DFT results

compound  symmetry  observed  method  result
KH<sub>3</sub>Se<sub>2</sub>O<sub>6</sub>  Pbcn  -  HSE06+D3  unit cell dimension a 15.882 angstrom; b-axis lattice constant 6.182 angstrom; c-axis lattice parameter 6.302 angstrom
L12 PdAu3  Pm-3m  -  PBE0  unit cell dimension a 4.075 angstrom
BaSm2ZnO5  Pnma  a = 7.204, b = 12.588, c = 5.812 Å (orthorhombic green phase (BaY2CuO5 type), (Pbnm setting, x-ray powder Rietveld refinement, on the paper's own axes)  B3LYP  unit cell dimension a 12.687 angstrom; b-axis lattice constant 5.860 angstrom; c-axis lattice parameter 7.309 angstrom
AgTlTe<sub>2</sub>  I-4m2  a = 3.92, c = 15.22 Å (298 K)  LAK  unit cell dimension a 3.697 angstrom; c-axis lattice parameter 19.277 angstrom
Sn<sub>3</sub>Ce  Pm-3m  a = 4.711 Å (cubic)  rev-vdW-DF2  unit cell dimension a 4.699 angstrom
θ-Al<sub>2</sub>Cu  -  a = 6.066, c = 4.874 Å (θ (tetragonal))  BEEF-vdW  unit cell dimension a 6.092 angstrom; c-axis lattice parameter 4.843 angstrom
β-pyrochlore Os<sub>2</sub>KO<sub>6</sub>  -  a = 10.099 Å (β-pyrochlore)  revPBE  unit cell dimension a 10.239 angstrom
BiAgP<sub>2</sub>S<sub>6</sub>  P-1  a = 6.383, b = 7.144, c = 9.537 Å (single crystal, 298 K, single-crystal X-ray diffraction, on the paper's own axes)  HSE06+D3  unit cell dimension a 6.326 angstrom; b-axis lattice constant 7.020 angstrom; c-axis lattice parameter 9.364 angstrom; α 91.52 °; interaxial angle β 91.71 °; unit-cell parameter γ 94.33 °
Cu<sub>4</sub>KAsS<sub>4</sub>  P2<sub>1</sub>  -  r2SCAN-L  unit cell dimension a 6.520 angstrom; b-axis lattice constant 6.413 angstrom; c-axis lattice parameter 9.601 angstrom; interaxial angle β 103.02 °
Tl-2212 (Cu<sub>2</sub>CaBa<sub>2</sub>Tl<sub>2</sub>O<sub>8</sub>)  -  a = 3.855, c = 29.318 Å (some Tl/Ca site mixing)  r2SCAN+rVV10  unit cell dimension a 3.829 angstrom; c-axis lattice parameter 29.780 angstrom
CdCu<sub>2</sub>SiS<sub>4</sub>  Pmn2<sub>1</sub>  a = 7.6, b = 6.48, c = 6.25 Å (diffraction, on the paper's own axes)  B3LYP  unit cell dimension a 7.753 angstrom; b-axis lattice constant 6.629 angstrom; c-axis lattice parameter 6.365 angstrom
Cr<sub>2</sub>MgO<sub>4</sub>  Fd-3m  a = 8.338 Å (spinel, 298 K)  r2SCAN+rVV10  unit cell dimension a 8.313 angstrom
FeB-type YPt  Pnma  -  BEEF-vdW  unit cell dimension a 7.062 angstrom; b-axis lattice constant 4.571 angstrom; c-axis lattice parameter 5.609 angstrom
Ag<sub>2</sub>KPS<sub>4</sub>  I-42m  a = 6.598, c = 8.155 Å (single crystal, 293 K, single-crystal X-ray diffraction)  BEEF-vdW  unit cell dimension a 6.751 angstrom; c-axis lattice parameter 8.421 angstrom
L12 Rh<sub>3</sub>Hf  -  a = 3.912 Å (experimental value quoted from earlier work)  RPBE  unit cell dimension a 3.972 angstrom
AuTeI  P21/c  a = 7.313, b = 7.624, c = 7.255 Å (crystal structure determination, on the paper's own axes)  GGA-PBEsol  unit cell dimension a 7.240 angstrom; b-axis lattice constant 7.707 angstrom; c-axis lattice parameter 7.302 angstrom; interaxial angle β 105.77 °